Computed values

AgAl2AuO4 [P-6m2], Ge substituting for Al, 1 out of 8 / r²SCAN / lattice parameter a 2.887 Å / length of lattice vector c 12.53 Å / avg. dopant–NN distance (6 neighbors) 1.917 Å / volume change per atom 2.138 %
Co7Cu4Ni [P3m1], Pt substituting for Co (site 5 of 7), x_Pt = 14.3% / PBEsol / lattice parameter a 2.528 Å / length of lattice vector c 24.46 Å / avg. dopant–NN distance (12 neighbors) 2.584 Å / volume change per atom 5.615 %
triclinic BiO4Ta / PBEsol / lattice parameter a 5.556 Å / b lattice parameter 7.682 Å / length of lattice vector c 7.745 Å; vs observed: a = 7.663, b = 5.588, c = 7.787 Å (neutron powder diffraction refinement, on the paper's own axes)
Co4FeGa3 [R-3m], Ni substituting for Co (8-fold site), 1 out of 16 / r²SCAN / lattice parameter a 4.021 Å / length of lattice vector c 19.88 Å / avg. dopant–NN distance (8 neighbors) 2.480 Å / volume change per atom 0.343 %